Simulation summary

GGA-PBE run on Si3H, sheet, with Br for the outermost H finished: CBM depth below vacuum = 4.46 eV
GGA-PBE run on SnSi₂Ge₃ (11-20) surface (P3m1), H-passivated thin film, t = 6.1 Å finished: calculated lowest direct bandgap = 1.470 eV
GGA-PBEsol run on MgO₂ (11-20) surface (R-3m), slab thickness = 6.3 Å finished: calculated energy band gap = 2.38 eV [expt.: MgO2 (Pa-3): optical gap = 4.41 eV (nanostructure, UV-Vis absorption)]
PW91 run on MgZn2S2Se (P3m1) (remark: doubtful: it includes the strain energy of another functional's geometry) finished: formation energy from the elements = -0.97 eV/atom
GGA-PBE run on MgHf₂N₃I (P4/mmm) finished: formation energy from the elements = -1.25 eV/atom
GGA-PBEsol run on BaSrTi2O6 (P4mm), neutral O vacancy (site 2 of 4), 30-atom cell (remark: doubtful: the moment doesn't fit the electron count, so bands are partly filled on this k-mesh) finished: total magnetic moment per cell = 1.068 μ_B, largest on-site spin moment = 0.117 μ_B
r2SCAN+D3(BJ) run on ordered GeS₁.₅Se₀.₅ (P1) finished: volume per atom = 24.3 Å³ per atom
HSE06@PBE run on ordered Cd₀.₂₅Zn₀.₇₅S, (11-20)-oriented film, about 8 Å thick, orientation given in the ordered crystal's axes, with tellurium in place of the outermost sulfur finished: calculated energy band gap = 3.20 eV
r²SCAN run on Ga₅AlP₃As₃ (Pm), neutral arsenic self-interstitial, supercell size: 24 atoms, reference: pure elements finished: formation energy E_f = 3.93 eV
GGA-PBE run on K2ReI3Cl3 (Fmm2) (remark: doubtful: the cell and its end members may not have kept one structure) finished: formation energy referenced to the Fm-3m phases of K₂ReI₆ and K₂ReCl₆ = 17.06 meV per atom
GGA-PBEsol run on ordered Cd₀.₅Zn₀.₅S₀.₇₅Te₀.₂₅ (P3m1) finished: volume per atom = 23.9 Å³ per atom
WC run on B20 NiSi (001) surface (P2₁3), slab thickness = 6.7 Å (remark: doubtful: it includes the strain energy of another functional's geometry) finished: specific surface energy = 1.25 J m-2
GGA-PBEsol run on B₃NP₂ (Imm2), neutral antisite boron on the phosphorus sublattice, supercell size: 30 atoms, reference: pure elements finished: formation energy E_f = 2.26 eV
GGA-PBE run on ordered Ge₀.₂₅Si₀.₇₅ (R3m), arsenic substituting for germanium, biaxially strained by +4.5% in the (0001) plane ({111} in cubic notation), 25% replaced by arsenic finished: lattice constant a = 4.096 Å, unit-cell parameter c = 18.70 Å, average bond length at the dopant site (4 nearest neighbors) = 2.520 Å, relative change in mean atomic volume = -0.993 %
GGA-PBE run on Ba₂LaSbO₆ (R-3), nitrogen substituting for oxygen, 1-in-24 replacement finished: total magnetic moment per cell = 1 μ_B, largest on-site spin moment = 0.597 μ_B
BLYP run on ordered ZrSSe₀.₅Te₀.₅, neutral antisite tellurium on the selenium sublattice in a sheet, periodic cell with 36 atoms finished: calculated electronic gap between occupied and empty levels = 0.040 eV
GGA-PBE run on Ge₂Sb₂S₅ (P-3m1) finished: calculated lowest direct bandgap = 0.390 eV
GGA-PBE run on YAuGe (Cmc21), Hf substituting for Y, 1 in 8 finished: N(E) within ~0.4 eV of E_F = 0.283 states/eV per atom
WC run on RuCuAl₄ (100) surface (P4/nmm), slab thickness = 4.1 Å finished: N(E) within ~0.2 eV of E_F = 0.597 states/eV per atom
GGA-PBEsol run on BaIn₄ (100) surface (I4/mmm), slab thickness = 7.4 Å finished: average nearest-neighbor distance = 3.114 Å, film thickness t from the outermost nuclear positions = 5.386 Å, separation of the closest pair of atoms = 2.931 Å
MACE-MPA-0 (machine-learned potential) run on MnCoNi₂B₂ (110) surface (Fmm2), slab thickness = 7.2 Å finished: specific surface energy = 2.54 J m-2
EAM (force field) run on Fe₅Ni (100) surface (Cmmm), slab thickness = 8.1 Å finished: specific surface energy = 1.50 J m-2
r²SCAN run on D023 HfAl3 (I4/mmm) finished: volume per atom = 16.8 Å³ per atom
MACE-MPA-0 (machine-learned potential) run on MnNbAs₂ (P-3m1) finished: G_H = 60.34 GPa, Young's modulus (Voigt–Reuss–Hill average) = 145.1 GPa, elastic constant C11 = 117.8 GPa, elastic constant C12 = 27.19 GPa, elastic constant C13 = 86.76 GPa, elastic constant C33 = 191.9 GPa